* ZrNbAlGa3 (space group R3m): PBEsol bulk modulus B 137 GPa
* Fr2CuAgTiS4 (space group C222): PBEsol bulk modulus B 33 GPa
* ordered Cd0.5Zn0.5O (space group P-4m2): r2SCAN-L (remark: doubtful: the gap is so narrow that the bands may be crossed or inverted) computed energy gap 0.12 eV
* ordered AuTe0.5Se0.25S0.25 (space group Cm): HSE06 (remark: doubtful: it relaxed to a cell whose proportions differ from the given one's by over 8%) density of states within about 0.4 eV of the Fermi energy 0.206 states/eV per atom, maximum zone-centre phonon frequency ω_max of the modelled cell 278.4 cm^-1, mixing energy relative to Au2TeS and Au2TeSe in the Cmc21 structure 7.101 meV/atom
* SrPtAs2 (space group P2/m): HSE06 volume per atom 23.7 Å³/atom
* ZrCu2Ni2Ga (space group Imm2), (001) in-plane biaxial strain of +1%, no out-of-plane cell relaxation: PBEsol (remark: without LO-TO splitting) highest Γ-point phonon frequency 360 cm^-1
* Rb2ZrClI3Br2 (space group Cm), [001] axis strained uniaxially by +3%: PET-OMat-S (machine-learned potential) volume per atom 42.6 Å³/atom
* ScW5 (space group P2/m): PBEsol volume per atom 16.1 Å³/atom
* MoHgInF6 (space group P312): LDA (remark: doubtful: it relaxed to a cell whose proportions differ from the given one's by over 8%) formation energy from the elements -2.09 eV/atom
* LaAlF6 (space group R-3): r2SCAN0 computed lowest direct bandgap 10.59 eV
* TaNi6Sn (space group P4/mmm), under biaxial strain of +2% in the (110) plane: HSE06 computed energy gap 0.00 eV
* ZnAg5 (space group P4/mmm): LDA density of states within about 0.2 eV of the Fermi energy 0.277 states/eV per atom, isotropic shear modulus μ (Hill approximation) 35.46 GPa, E_VRH 97.85 GPa, C11 192.3 GPa, C12 84.31 GPa, C13 129.5 GPa
* IrNi2ZnB (space group P4/mmm): PBEsol formation energy from the elements -0.17 eV/atom
* Ag2CdGeSeTe3 (space group Cm): r²SCAN a-axis length 8.778 Å, unit-cell edge length b 8.893 Å, length of lattice vector c 7.629 Å, theoretical density 5.832 g/cc, mean NN distance 2.585 Å, β (conventional cell) 124.4 deg
* HfTiPtS6 (space group P3m1): r2SCAN+rVV10 (remark: without LO-TO splitting) highest Γ-point phonon frequency 363 cm^-1
* Cs2ThBr2I4 (space group C2/m): r²SCAN volume per atom 46.5 Å³/atom
* B2 PdCu, external pressure of 8 GPa: HSE06 computed energy gap 0.00 eV [lab value: PdCu (Pm-3m) at ambient pressure: band gap = 0 eV (metallic, no gap)]
* Pb2CGe (space group P3m1): r2SCAN+SOC formation energy from the elements 1.01 eV/atom
* NaMg2AlS4 (space group I-42m): HSE06 formation energy from the elements -1.45 eV/atom
* 2H delafossite YCuO2: r2SCAN+D3(BJ)-ATM volume per atom 15.2 Å³/atom
* B19 MoRh (space group Pmma), +1.5% shear strain between [100] and [001]: PET-MAD-S 1.6 (machine-learned potential) lowest ω_opt(Γ) (< 0 if imaginary) 121.0 cm^-1
* InAl3P3Bi (space group P3m1), external pressure of 4.5 GPa: PBEsol volume per atom 22.7 Å³/atom
* Ba4O3 (space group P-43m): r²SCAN computed energy gap 0.31 eV
* tantala (space group Cmmm), under biaxial strain of +1.6% in the (010) plane: DD-RSH-CAM computed lowest direct bandgap 4.847 eV [lab value: unstrained Ta2O5 (Amm2): band gap = 4.0 eV (powder, diffuse reflectance)]